With r²SCAN+U+rVV10, we obtain for CuNi3O4 [C2/m] a largest atomic moment of 1.65 μB, a magnetisation of 0.00 T and a lead of parallel spins over the best other order of -108 meV per magnetic atom.

With HSE06, we obtain for MnPt3O8 [R-3m] a largest atomic moment of 2.68 μB, a magnetisation of 0.00 T and a lead of parallel spins over the best other order of -9 meV per magnetic atom.

Calculations on GdRuZnB6 [Pbam] with r2SCAN (remark: the magnetic order is undecided) yield a largest atomic moment of 6.93 μB, a magnetisation of 0.00 T and a lead of parallel spins over the best other order of 0.0 meV per magnetic atom.

With r2SCAN, we obtain for Mn5FeAs2Se2 [P4mm] (remark: the magnetic order is undecided) a largest atomic moment of 3.96 μB, a magnetisation of 0.08 T, a size of the spin polarisation at Fermi level of 44 % and a lead of parallel spins over the best other order of -266 meV per magnetic atom.

Calculations on CaFeSbO5 [C2/c] with r²SCAN+U yield a largest atomic moment of 3.77 μB, a magnetisation of 0.00 T and a lead of parallel spins over the best other order of -19 meV per magnetic atom.

With r2SCAN, we obtain for MnCo4 [I4/mmm] a largest atomic moment of 3.40 μB, a magnetisation of 2.24 T, a size of the spin polarisation at Fermi level of 64 % and a lead of parallel spins over the best other order of 123 meV per magnetic atom.

With r2SCAN, we obtain for Y3MnNi8 [R3m] a largest atomic moment of 4.12 μB, a magnetisation of 0.37 T, a size of the spin polarisation at Fermi level of 47 % and a lead of parallel spins over the best other order of 17 meV per magnetic atom.

With r²SCAN+U, we obtain for CrTaO4 [Imma] a largest atomic moment of 2.45 μB, a magnetisation of 0.00 T and a lead of parallel spins over the best other order of -5.2 meV per magnetic atom.

With r2SCAN, we obtain for tetragonal NbRu a largest atomic moment of 0.37 μB, a magnetisation of 0.15 T, a size of the spin polarisation at Fermi level of 34 % and a lead of parallel spins over the best other order of 6 meV per magnetic atom.

With r2SCAN, we obtain for MnAg4 [I4/m] a largest atomic moment of 4.32 μB, a magnetisation of 0.60 T, a size of the spin polarisation at Fermi level of 15 % and a lead of parallel spins over the best other order of 65 meV per magnetic atom.

With PBEsol, we obtain for FeB [Pnma] a largest atomic moment of 1.13 μB, a magnetisation of 0.84 T, a size of the spin polarisation at Fermi level of 79 % and a lead of parallel spins over the best other order of 30 meV per magnetic atom. Experimentally, it has an ordered moment of 1.1 μB (for Fe, 4 K, magnetisation) and a saturation moment per atom of 0.56 μB (FeB type, bulk magnetic measurements).

With r2SCAN, we obtain for Tb5YN4 [R-3m] (remark: 4f moments left out; the magnetic order is undecided) a largest atomic moment of 0.26 μB, a magnetisation of 0.00 T, a size of the spin polarisation at Fermi level of 0.00 % and a lead of parallel spins over the best other order of -2 meV per magnetic atom.